Calculated properties

Compound	Symmetry	System	experiment	Functional	Computed smallest direct gap [eV]
Li3Sb (lithium antimonide)	Fm-3m	(110) slab, d_slab = 6.9 Å	Li3Sb (Fm-3m): smallest direct gap = 3.1 eV (film, optical)	HSE06@PBE	1.150
(100) tetragonal strontium titanium oxide surface	I4/mcm	d_slab = 8.3 Å	bulk SrTiO3 (perovskite, I4/mcm): band gap = 3.26 eV (single crystal, 3 K, optical absorption)	HSE06	3.898
3C-SiC	F-43m	(110) surface, 6.2 Å film, hydrogen-capped	bulk SiC (3C, F-43m): smallest direct gap = 6.0 eV (298 K)	AM05	2.380
ordered In0.75Ga0.25N	R3m	-	-	PBE0	1.437